First-principles data

At the HSE level, Rb2ZrBr6 (space group Fm-3m) shows a calculated bandgap energy of 3.9 eV.

According to optB88-vdW, the (101) surface of MgSc2Pd3 (space group P4/mmm) (9.3 Å film) has a calculated bandgap energy of 0.0 eV.

At the r2SCAN+D4+SOC level, the (100) BaMgPF surface (space group P4/nmm) (8.6 Å slab) shows a calculated bandgap energy of 1.8 eV.

At the HSE level, the (100) V2IrTe6 surface (space group C2/m) (9.6 Å slab) shows a calculated bandgap energy of 0.0 eV.

At the GW (G0W0@PBEsol) level, GaCuO2 (space group Cmcm) shows a calculated bandgap energy of 2.1 eV. As measured, GaCuO2 (delafossite) has an optical gap of 3.6 eV (direct absorption edge).

According to HSE, the (100) TaNbWSi6 surface (space group Fmm2) (9.2 Å slab) has a calculated bandgap energy of 0.0 eV.

According to HSE, MgLa2RhO6 (space group P2_1/c) has a calculated bandgap energy of 1.5 eV.

According to HSE, Ca3Sb2P (space group P6_3) has a calculated bandgap energy of 0.0 eV.

At the HSE06+D3 level, a sheet of NbS3-I (space group P-1) (2 layers) shows a calculated bandgap energy of 1.3 eV. Experiment gives bulk NbS3 (P-1) a band gap of 1.0 eV (photoconduction edge).

At the GGA-PBEsol level, the (11-20) Ba4CaTe5 surface (space group R-3m) (4.8 Å slab) shows a calculated bandgap energy of 2.3 eV.

According to HSE, a (100) film of RuCuAl4 (approx. thickness 12 Å, Ni instead of the outermost Al) has a calculated bandgap energy of 0.0 eV.

According to GAM, AgNiPd3Sn (space group R3m) has a calculated bandgap energy of 0.0 eV.

According to HSE, BeZnTe2 (space group Cm) has a calculated bandgap energy of 2.6 eV.

According to HSE, the (100) Mg3SSe2 surface (space group Immm) (7.6 Å slab) has a calculated bandgap energy of 2.4 eV.

At the HSE12 level, Sb2SeTe2 (space group P2/m) shows a calculated bandgap energy of 0.6 eV. Measurements on Sb2SeTe2 (alloy, R-3m) find a band gap of 0.24 eV (300 K, infrared transmission).

According to GGA-PBEsol, the (110) L21 TiPd2In surface (11.2 Å slab) has a calculated bandgap energy of 0.0 eV.